Simulation summary

tetragonal LaYN₂ (P4/mmm); PET-OMat-S (machine-learned potential); mean atomic volume 16.8 Å³/atom
orthorhombic BaCu₂Ga₅ (Immm); r2SCAN; mean atomic volume 18.7 Å³/atom
MnGaB (Cmmm); CHGNet 0.3.0 (machine-learned potential); mean atomic volume 11.5 Å³/atom
tetragonal thallium gallium diselenide (I4/mcm); PBEsol; mean atomic volume 25.3 Å³/atom [lab value: volume = 26.01 Å³/atom (diffraction)]
In2Al3As3Sb2 (I-4m2); r2SCAN; mean atomic volume 27.7 Å³/atom
trigonal Ba₂TiMnSe₆ (P-3m1); LAK; mean atomic volume 27.3 Å³/atom
monoclinic ordered Hf₀.₅Ti₀.₅N (C2/m); r2SCAN; mean atomic volume 10.6 Å³/atom
monoclinic ordered Rb₂KAs₀.₅P₀.₅ (C2/m); HSE06; mean atomic volume 39.9 Å³/atom
orthorhombic ordered Cs₀.₅Rb₀.₅CdSb₀.₅As₀.₅ (Imm2); PBEsol; mean atomic volume 32.3 Å³/atom
tetragonal Ba₂SrSnO (P4/mmm); HSE06; mean atomic volume 30.9 Å³/atom
hexagonal Hf₂N₂Se (P6₃/mmc); r2SCAN; mean atomic volume 14.9 Å³/atom
Fe3Co6NiPd5 (Cm); PBEsol; mean atomic volume 12.2 Å³/atom
monoclinic ordered Cu₂ZnSi₀.₅Ge₀.₅Se₃Te (Pm); PBEsol; mean atomic volume 22.3 Å³/atom
SrLaTi2O6 (P4/mmm); SevenNet-0 (machine-learned potential); mean atomic volume 12.4 Å³/atom
monoclinic YLuW₂N₆ (C2/c); HSE06; mean atomic volume 15.3 Å³/atom
cubic Ta₇Ag (Im-3m); SCAN; mean atomic volume 17.3 Å³/atom
hexagonal Re₃CdGe₂ (P6/mmm); r2SCAN+rVV10; mean atomic volume 17.7 Å³/atom
monoclinic Zr₂TiN₂ (C2/m); r2SCAN; mean atomic volume 13.5 Å³/atom
tetragonal Mg₅PdCu₄ (P4/mmm); r2SCAN; mean atomic volume 15.3 Å³/atom
orthorhombic Co₂PtNi₃ (Amm2); PBEsol; mean atomic volume 11.4 Å³/atom
rhombohedral NaAg₃ZrSeS₃ (R3m); Hartree-Fock; mean atomic volume 32.8 Å³/atom
orthorhombic ZrTi₅BSb₂ (Amm2); r2SCAN; mean atomic volume 17.4 Å³/atom
Ti3Ir2NiGa3 (P-62m); r2SCAN; mean atomic volume 14.5 Å³/atom
MnFeIr4Ga8 (C2/m); PET-OMat-S (machine-learned potential); mean atomic volume 15.3 Å³/atom
tetragonal TbPd₂Ge₂ (I4/mmm); PBEsol; mean atomic volume 17.9 Å³/atom
tetragonal TiV₂N (P4/nmm); PET-MAD-S 1.6 (machine-learned potential); mean atomic volume 11.6 Å³/atom
In2Si2O7 (Fd-3m); SevenNet-0 (machine-learned potential); mean atomic volume 9.9 Å³/atom [lab value: In2Si2O7 (C2/m): volume = 11.89 Å³/atom (300 K, diffraction)]
trigonal Ba₂CaScTi₂O₉ (P-3m1); r2SCAN; mean atomic volume 12.9 Å³/atom
rock-salt scandium mononitride (Fm-3m); PET-OMat-S (machine-learned potential); mean atomic volume 11.5 Å³/atom [lab value: volume = 10.94 Å³/atom (diffraction)]
tetragonal Ti₃Nb₂C₂N₃ (I4/mmm); PBEsol; mean atomic volume 10.1 Å³/atom
monoclinic V₃SiGe₅ (C2); r2SCAN; mean atomic volume 14.1 Å³/atom
tetragonal BeAg₂SnS₄ (I-4); r2SCAN; mean atomic volume 21.2 Å³/atom